Computed values

PBE+D3(BJ) predicts that a two-dimensional structure of cobalt dioxide (CoO<sub>2</sub>) (two layers, parallel, O over O) has a net spin moment of 0.33 μ_B/atom.
RPBE gives Co<sub>2</sub>NiMnY<sub>2</sub> in Pmma (1 + 1 superlattice) a net spin moment of 0.49 μ_B/atom.
LAK predicts that InAlCu<sub>2</sub>O<sub>4</sub> in P3m1 (1 + 1 superlattice) has a net spin moment of 0.15 μ_B/atom.
DFT-LDA gives TiVCrN3 in P-3m1 a net spin moment of 0.28 μ_B/atom.
GGA-PBEsol gives PtNi<sub>6</sub>CuFe<sub>2</sub>Y<sub>2</sub> in P-6m2 (1 + 1 superlattice) a net spin moment of 0.59 μ_B/atom.
GGA-PBE predicts that Bi<sub>2</sub>Pt<sub>2</sub>LuDy in P-4m2 (1 + 1 superlattice) has a net spin moment of 0.79 μ_B/atom.
GGA-PBEsol gives a two-dimensional structure of manganese disulfide (MnS<sub>2</sub>) (two layers, turned 180°, S over S) a net spin moment of 0.94 μ_B/atom.
PW91 gives NiMnAl<sub>2</sub> in P4/mmm a net spin moment of 0.54 μ_B/atom. In experiments on Ni0.5Mn0.5Al (alloy, Pm-3m), the saturation moment per atom is 0.385 μB (4 K, vibrating sample magnetometry).
RPBE gives NiFeSeTe in P-6m2 (4 + 4 superlattice) a net spin moment of 0.57 μ_B/atom.
AM05 gives FePdNi2 in Pmm2 a net spin moment of 1.16 μ_B/atom.
GGA-PBE gives AlInMnNi in P4mm (1 + 1 superlattice) a net spin moment of 0.66 μ_B/atom.
GGA-PBE gives CoFeMn in I4mm a net spin moment of 2.10 μ_B/atom.
DFT-LDA gives Ti2NbVCr2N6 in P3m1 (1 + 1 superlattice) a net spin moment of 0.31 μ_B/atom.
LDA (VWN) gives CuCo in P4/nmm (2 + 2 superlattice) a net spin moment of 0.74 μ_B/atom.
GGA-PBE gives C15 HfCo2 in Fd-3m (remark: doubtful) a net spin moment of 0.46 μ_B/atom.
RPBE gives Bi<sub>2</sub>Pt<sub>2</sub>GdLa in P-4m2 (1 + 1 superlattice) a net spin moment of 1.17 μ_B/atom.
GGA-PBEsol gives TiCrCo2Sb2 in R3m a net spin moment of 0.33 μ_B/atom.
PBE+D2 gives ZnMnSeS in P3m1 (2 + 2 superlattice) a net spin moment of 1.25 μ_B/atom.
GGA-PBEsol predicts that hexagonal gadolinia has a net spin moment of 2.80 μ_B/atom.
DFT-LDA gives InAlCd<sub>2</sub>Cu<sub>2</sub>Mn<sub>2</sub> in P4mm (2 + 2 superlattice) (remark: doubtful: differences from other cells or methods may come from unequal k-meshes, smearings or other settings) a net spin moment of 0.69 μ_B/atom.
GGA-PBE gives Cu<sub>4</sub>Ni<sub>2</sub>IrCo in Pc (2 + 2 superlattice) a net spin moment of 0.38 μ_B/atom.
r²SCAN predicts that MoVS4 in P-6m2 has a net spin moment of 0.16 μ_B/atom.
GGA-PBE gives VNbTa<sub>2</sub>C<sub>4</sub> in P-6m2 (1 + 1 superlattice) a net spin moment of 0.11 μ_B/atom.
GGA-PBE gives Ti2FeNiSn2 in P-4m2 (1 + 1 superlattice) a net spin moment of 0.27 μ_B/atom.